RPBE gives AlLiS<sub>4</sub> (P2<sub>1</sub>/c, No. 14) (compare: mixture) a RPBE equilibrium volume of 17.86 A^3/atom and a RPBE formation energy of -0.638 eV/atom.

RPBE predicts that Br<sub>3</sub>Cl<sub>3</sub>Mg<sub>2</sub>Na<sub>2</sub> (R3, No. 146) (compare: mixture) has a RPBE equilibrium volume of 26.92 A^3/atom and a RPBE formation energy of -1.604 eV/atom.

RPBE gives Fe2P-type GePt<sub>2</sub> (compare: structure) a RPBE equilibrium volume of 16.16 A^3/atom and a RPBE formation energy of -0.339 eV/atom.

RPBE gives In<sub>2</sub>LiRu (Fm-3m, No. 225) (compare: mixture) a RPBE equilibrium volume of 17.84 A^3/atom and a RPBE formation energy of -0.112 eV/atom. Experiment gives it a volume of 16.69 Å³/atom (diffraction).

RPBE predicts that BiSbTe (P3m1, No. 156) (compare: elements) has a RPBE equilibrium volume of 45.61 A^3/atom and a RPBE formation energy of -0.132 eV/atom.

RPBE gives LiCu2Si (Fm-3m) (compare: elements) a RPBE equilibrium volume of 12.35 A^3/atom and a RPBE formation energy of -0.205 eV/atom. Experiment gives it a volume of 12.04 Å³/atom (diffraction).